Simulation summary

As measured, AgNCO (trigonal, R-3) at ambient pressure has a = 15.427, c = 5.726 Å (single crystal, X-ray diffraction) and a density of 3.796 g/cm³ (single crystal, X-ray density, X-ray diffraction). trigonal silver fulminate (AgNCO) (at 8 GPa) was studied in r2SCAN, where its unit cell dimension a equals 13.94 angstrom, its cell length c equals 5.735 angstrom, its ρ_calc equals 4.642 g/cm3, its average nearest-neighbor distance equals 1.422 angstrom, its shortest bond length from N to its first coordination sphere equals 1.168 angstrom and its ΔV/V_0 equals -18.96 %.

BaV2P2 (#139) was studied in r2SCAN, where its unit cell dimension a equals 3.811 angstrom, its cell length c equals 13.59 angstrom, its ρ_calc equals 5.068 g/cm3 and its average nearest-neighbor distance equals 2.581 angstrom.

Within r2SCAN, ordered Sc0.5Al0.5N (#115) (+2% biaxial strain in the (001) plane) is found to have a unit cell dimension a of 3.327 angstrom, a cell length c of 4.539 angstrom, a ρ_calc of 3.305 g/cm3, an average nearest-neighbor distance of 1.980 angstrom, a shortest bond length from Sc to its first coordination sphere of 2.090 angstrom and a maximum first-shell bond length around scandium of 2.090 angstrom.

KCaBiI6 (#149) was studied in r2SCAN, where its unit cell dimension a equals 7.982 angstrom, its cell length c equals 7.646 angstrom, its ρ_calc equals 4.132 g/cm3, its average nearest-neighbor distance equals 3.153 angstrom, its shortest bond length from Bi to its first coordination sphere equals 3.100 angstrom and its maximum first-shell bond length around bismuth equals 3.100 angstrom.

TaMn2S6 (#12) was studied in r2SCAN+rVV10, where its unit cell dimension a equals 13.03 angstrom, its b equals 3.351 angstrom, its cell length c equals 8.072 angstrom, its ρ_calc equals 4.802 g/cm3, its average nearest-neighbor distance equals 2.347 angstrom and its interaxial angle β in the conventional cell equals 108.5 degrees.

Within r2SCAN, Rb2AsOF5 (#107) (-0.5% biaxial strain in the (110) plane) is found to have a unit cell dimension a of 5.905 angstrom, a cell length c of 8.947 angstrom, a ρ_calc of 3.800 g/cm3, an average nearest-neighbor distance of 2.036 angstrom, a shortest bond length from Rb to its first coordination sphere of 2.989 angstrom and a maximum first-shell bond length around rubidium of 3.150 angstrom.

In the lab, CaO2 (I4/mmm) at ambient pressure shows a density of 3.23 g/cm³. CaO2 (Immm) (at 2.5 GPa) was studied in r2SCAN, where its unit cell dimension a equals 3.984 angstrom, its b equals 4.142 angstrom, its cell length c equals 4.550 angstrom, its ρ_calc equals 3.188 g/cm3, its average nearest-neighbor distance equals 1.796 angstrom and its shortest bond length from Ca to its first coordination sphere equals 2.391 angstrom.

Experimentally, Y3GaO6 (Cmc21) has a = 8.843, b = 11.098, c = 5.398 Å (powder, 295 K, X-ray diffraction, on the paper's own axes). Within HSE06, Y3GaO6 (#36) (at 8 GPa) is found to have a unit cell dimension a of 8.681 angstrom, a b of 10.88 angstrom, a cell length c of 5.325 angstrom, a ρ_calc of 5.708 g/cm3, an average nearest-neighbor distance of 2.004 angstrom and a shortest bond length from Ga to its first coordination sphere of 1.812 angstrom.

Within r2SCAN, ordered Sc0.25Ga0.25Al0.5N (#156) (at 6 GPa) is found to have a unit cell dimension a of 3.185 angstrom, a cell length c of 10.29 angstrom, a ρ_calc of 4.127 g/cm3, an average nearest-neighbor distance of 1.912 angstrom, a shortest bond length from N to its first coordination sphere of 1.877 angstrom and a maximum first-shell bond length around nitrogen of 2.135 angstrom.

Within r2SCAN, CuInSi2O6 (R32) is found to have a unit cell dimension a of 4.963 angstrom, a cell length c of 12.32 angstrom, a ρ_calc of 6.264 g/cm3 and an average nearest-neighbor distance of 1.859 angstrom.

Within r2SCAN, Rh3Pd3Zn3InGa2 (#35) (at 8 GPa) is found to have a unit cell dimension a of 4.311 angstrom, a b of 12.94 angstrom, a cell length c of 5.895 angstrom, a ρ_calc of 10.89 g/cm3, an average nearest-neighbor distance of 2.563 angstrom and a shortest bond length from Ga to its first coordination sphere of 2.531 angstrom.

Within r2SCAN, Au2AgZn (P4/mmm) (at 16 GPa) (remark: doubtful) is found to have a unit cell dimension a of 2.880 angstrom, a cell length c of 7.238 angstrom and a maximum first-shell bond length around gold of 2.880 angstrom.

Within r2SCAN, TiCr5 (#12) (-2.4% biaxial strain in the (010) plane) is found to have a unit cell dimension a of 8.473 angstrom, a b of 4.173 angstrom, a cell length c of 4.865 angstrom, a ρ_calc of 7.252 g/cm3, an average nearest-neighbor distance of 2.423 angstrom and a shortest bond length from Ti to its first coordination sphere of 2.432 angstrom.

When BeS (cubic, F-43m) is measured, the density is 2.36 g/cm³ (298 K). wurtzite beryllium sulphide was studied in r2SCAN, where its unit cell dimension a equals 3.437 angstrom, its cell length c equals 5.666 angstrom, its ρ_calc equals 2.353 g/cm3, its average nearest-neighbor distance equals 2.109 angstrom, its shortest bond length from Be to its first coordination sphere equals 2.109 angstrom and its maximum first-shell bond length around beryllium equals 2.119 angstrom.

SrGaTaO5 (#15) was studied in r2SCAN, where its unit cell dimension a equals 6.913 angstrom, its b equals 9.239 angstrom, its cell length c equals 7.483 angstrom, its ρ_calc equals 6.363 g/cm3, its average nearest-neighbor distance equals 1.950 angstrom and its interaxial angle β in the conventional cell equals 114.0 degrees.

Within r2SCAN, MgCdSeTe (Cc) is found to have a unit cell dimension a of 8.867 angstrom, a b of 8.864 angstrom, a cell length c of 7.669 angstrom, a ρ_calc of 4.625 g/cm3, an average nearest-neighbor distance of 2.657 angstrom and an interaxial angle β in the conventional cell of 125.1 degrees.

AlSnS2 (#166) was studied in r2SCAN, where its unit cell dimension a equals 3.474 angstrom, its cell length c equals 24.30 angstrom, its ρ_calc equals 4.114 g/cm3 and its average nearest-neighbor distance equals 2.481 angstrom.

Within r2SCAN, Rb2Mg3GeP4 (C222) is found to have a unit cell dimension a of 5.989 angstrom, a b of 14.33 angstrom, a cell length c of 5.993 angstrom, a ρ_calc of 2.843 g/cm3, an average nearest-neighbor distance of 2.694 angstrom and an average bond length from Rb to its 20 closest atoms of 3.998 angstrom.

Within r2SCAN+D3(BJ), ordered AgBr0.5Cl1.5 (#6) is found to have a unit cell dimension a of 6.661 angstrom, a b of 3.607 angstrom, a cell length c of 6.787 angstrom, a ρ_calc of 4.500 g/cm3, an average nearest-neighbor distance of 2.488 angstrom and an average bond length from Cl to its 2 closest atoms of 2.472 angstrom.

In experiments on K2CdSnS4 (monoclinic) at ambient pressure, the density is 3.209 g/cm³ (X-ray density). K2CdSnS4 (#121) (at 1.5 GPa) was studied in r2SCAN, where its unit cell dimension a equals 7.645 angstrom, its cell length c equals 6.692 angstrom, its ρ_calc equals 3.715 g/cm3, its average nearest-neighbor distance equals 2.637 angstrom, its shortest bond length from Sn to its first coordination sphere equals 2.412 angstrom and its maximum first-shell bond length around tin equals 2.412 angstrom.

Experimentally, unstrained SnO2 (cassiterite, P42/mnm) has a = 4.73, c = 3.18 Å and a density of 6.992 g/cm³ (299 K, X-ray diffraction). Within r2SCAN, rutile stannic oxide (+3.6% uniaxial strain along [001]) is found to have a unit cell dimension a of 4.708 angstrom, a cell length c of 3.323 angstrom, a ρ_calc of 6.796 g/cm3, an average nearest-neighbor distance of 2.044 angstrom, a shortest bond length from O to its first coordination sphere of 2.044 angstrom and a maximum first-shell bond length around oxygen of 2.101 angstrom.

Within r2SCAN, ordered W2.5Mo0.5Al (#115) is found to have a unit cell dimension a of 4.978 angstrom, a cell length c of 4.946 angstrom, a ρ_calc of 14.49 g/cm3 and an average nearest-neighbor distance of 2.554 angstrom.

AuNiSb (#216) was studied in r2SCAN, where its unit cell dimension a equals 6.032 angstrom, its ρ_calc equals 11.42 g/cm3 and its average nearest-neighbor distance equals 2.612 angstrom.

Measurements on As2Te3 (monoclinic, C2/m) find a density of 6 g/cm³ (single crystal, 293 K). arsenic(III) telluride (#12) was studied in r2SCAN+D3(BJ), where its unit cell dimension a equals 7.002 angstrom, its b equals 4.036 angstrom, its cell length c equals 10.25 angstrom, its ρ_calc equals 6.266 g/cm3, its average nearest-neighbor distance equals 2.850 angstrom and its average bond length from As to its 6 closest atoms equals 2.896 angstrom.

As measured, unstrained LaCuO2 (R-3m) has a = 3.83, c = 17.1 Å (diffraction). delafossite LaCuO2 (R-3m) (+3% uniaxial strain along [11-20]) was studied in HSE06, where its unit cell dimension a equals 3.838 angstrom, its cell length c equals 16.91 angstrom, its ρ_calc equals 5.312 g/cm3, its average nearest-neighbor distance equals 1.962 angstrom, its shortest bond length from La to its first coordination sphere equals 2.427 angstrom and its maximum first-shell bond length around lanthanum equals 2.471 angstrom.

In the lab, Sr2CuO3 (Immm) shows a = 3.503, b = 3.916, c = 12.716 Å (diffraction, on the paper's own axes). distrontium copper trioxide (#71) (-2% biaxial strain in the (010) plane) was studied in r2SCAN, where its unit cell dimension a equals 3.440 angstrom, its b equals 3.982 angstrom, its cell length c equals 12.34 angstrom, its ρ_calc equals 5.637 g/cm3, its average nearest-neighbor distance equals 2.100 angstrom and its shortest bond length from Cu to its first coordination sphere equals 1.904 angstrom.

Within PBEsol, niobium sesquioxide (#15) is found to have a unit cell dimension a of 9.220 angstrom, a b of 5.216 angstrom, a cell length c of 5.173 angstrom, a ρ_calc of 6.992 g/cm3, an average nearest-neighbor distance of 2.063 angstrom and an interaxial angle β in the conventional cell of 116.8 degrees.

Within r2SCAN, ZnC4H4O4 (#5) is found to have a unit cell dimension a of 7.523 angstrom, a cell length c of 6.240 angstrom, a ρ_calc of 2.207 g/cm3, an average nearest-neighbor distance of 1.237 angstrom and an interaxial angle β in the conventional cell of 108.3 degrees.

Experiment gives NiWO4 (P2/c) a = 4.599, b = 5.661, c = 4.907 Å (powder, on the paper's own axes). Within HSE06, NiWO4 (P2/c) (+3% biaxial strain in the (100) plane) (remark: not the ground state) is found to have a unit cell dimension a of 4.488 angstrom, a b of 5.842 angstrom, a cell length c of 5.049 angstrom, a ρ_calc of 7.689 g/cm3, an average nearest-neighbor distance of 1.878 angstrom and a shortest bond length from W to its first coordination sphere of 1.792 angstrom.

In4SSe (C2/m) (+2% biaxial strain in the (001) plane) was studied in r2SCAN, where its unit cell dimension a equals 13.36 angstrom, its b equals 4.165 angstrom, its cell length c equals 6.979 angstrom, its ρ_calc equals 5.861 g/cm3, its average nearest-neighbor distance equals 2.872 angstrom and its shortest bond length from Se to its first coordination sphere equals 2.932 angstrom.

Within r2SCAN, Ti2TaW5 (#12) is found to have a unit cell dimension a of 5.527 angstrom, a b of 8.987 angstrom, a cell length c of 5.527 angstrom, a ρ_calc of 15.40 g/cm3, an average nearest-neighbor distance of 2.725 angstrom and an interaxial angle β in the conventional cell of 110.1 degrees.

ScPtPdIn (#216) (-3.6% biaxial strain in the (111) plane) was studied in r2SCAN, where its unit cell dimension a equals 6.463 angstrom, its ρ_calc equals 11.39 g/cm3, its average nearest-neighbor distance equals 2.747 angstrom, its shortest bond length from Pd to its first coordination sphere equals 2.742 angstrom, its maximum first-shell bond length around palladium equals 2.962 angstrom and its (111) out-of-plane strain equals 3.701 %.